First-principles data

Al in Fm-3m | PBE+D3 | cell volume per atom 16 Å3/atom [experiment: volume 16.41 Å³/atom (diffraction)]
trigonal Mg3Sb2 | DFT (PBEsol) | cell volume per atom 26 Å3/atom [experiment: volume 26.18 Å³/atom (diffraction)]
ε-Ti2N | r2SCAN+SOC | cell volume per atom 12 Å3/atom [experiment: volume 12.37 Å³/atom (diffraction)]
beta-Li3Sb, +1% [111] uniaxial strain | vdW-DF-cx | cell volume per atom 18 Å3/atom [experiment: unstrained Li3Sb (Fm-3m): volume 17.75 Å³/atom (diffraction)]
AlB2N2P in I-4m2, -1.2% biaxial strain in the (001) plane | DFT (PBE) | cell volume per atom 9 Å3/atom
nickeline (NiAs) in P63/mmc | DFT (LDA) | cell volume per atom 14 Å3/atom [experiment: volume 14.07 Å³/atom (diffraction)]
stannite ZnCu2GeTe4 | optB88-vdW | cell volume per atom 29 Å3/atom
MgCdS2 in R3m, No. 160 | PET-OMAD-S (machine-learned potential) | cell volume per atom 24 Å3/atom
Cd2BaSb2 in P-3m1, No. 164 | AM05 | cell volume per atom 32 Å3/atom
GaAlO3 in R3m, +1% biaxial strain in the (0001) plane | DFT (LDA) (remark: doubtful: it relaxed to a cell whose proportions differ from the given one's by over 8%) | cell volume per atom 10 Å3/atom
delta-Ni2Al3 in P-3m1, No. 164 | DFT (PBEsol) | cell volume per atom 13 Å3/atom
Ag | DFT (r2SCAN) | cell volume per atom 17 Å3/atom [experiment: volume 17.05 Å³/atom (293 K, diffraction)]
ZnTe in F-43m | vdW-DF-cx | cell volume per atom 29 Å3/atom [experiment: volume 28.22 Å³/atom (diffraction)]
B2 MoTa | PET-OMAD-S (machine-learned potential) | cell volume per atom 16 Å3/atom
rock salt ScN | DFT (PBEsol) | cell volume per atom 11 Å3/atom [experiment: volume 11.46 Å³/atom (diffraction)]
InPd2Au in P-3m1, No. 164 | DFT (PBEsol) | cell volume per atom 17 Å3/atom
MoNb in Pm-3m, No. 221, 1/1 SL | DFT (PBEsol) | cell volume per atom 16 Å3/atom
ScInN2 in P-4m2, No. 115 | DFT (PBE) | cell volume per atom 15 Å3/atom
cubic ZnS | Stillinger-Weber (force field) | cell volume per atom 20 Å3/atom [experiment: volume 20.51 Å³/atom (diffraction)]
RbCs3F4 in Pm-3m, No. 221 | DFT (PBEsol) | cell volume per atom 25 Å3/atom
TiC2 in P6/mmm, No. 191 | PET-OMat-S (machine-learned potential) (remark: doubtful: it relaxed to a cell whose proportions differ from the given one's by over 8%) | cell volume per atom 8 Å3/atom
Al3IrPtCo in P4mm, No. 99 | DFT (PBE) | cell volume per atom 13 Å3/atom
CdCl2 in R-3m, No. 166, under 6 GPa | PBE+D3(BJ) | cell volume per atom 21 Å3/atom [experiment: CdCl2 (R-3m) at ambient pressure: volume 24.94 Å³/atom (diffraction)]
GaSb | optB88-vdW | cell volume per atom 30 Å3/atom
cubic perovskite MgCsF3 | DFT (PBEsol) | cell volume per atom 15 Å3/atom
D022 Al3Nb, under 5 GPa | PET-MAD-S 1.6 (machine-learned potential) | cell volume per atom 15 Å3/atom
tetragonal CsO2, (110) in-plane biaxial strain of +3% | DFT (r2SCAN) | cell volume per atom 24 Å3/atom [experiment: unstrained CsO2 (I4/mmm): volume 24.55 Å³/atom (diffraction)]
Ti2Ag in I4/mmm | EAM (force field) | cell volume per atom 18 Å3/atom
inverse perovskite BaLiF3 | PET-OMat-S (machine-learned potential) | cell volume per atom 13 Å3/atom
wurtzite AlN in P63mc | DFT (PBE) | cell volume per atom 11 Å3/atom [experiment: volume 10.43 Å³/atom (diffraction)]
Si, under 6 GPa | PET-OMAD-S (machine-learned potential) | cell volume per atom 19 Å3/atom [experiment: Si (Fd-3m) at ambient pressure: volume 20.02 Å³/atom (diffraction)]
Sn2Si in I41/amd, No. 141 | DFT (PBEsol) | cell volume per atom 23 Å3/atom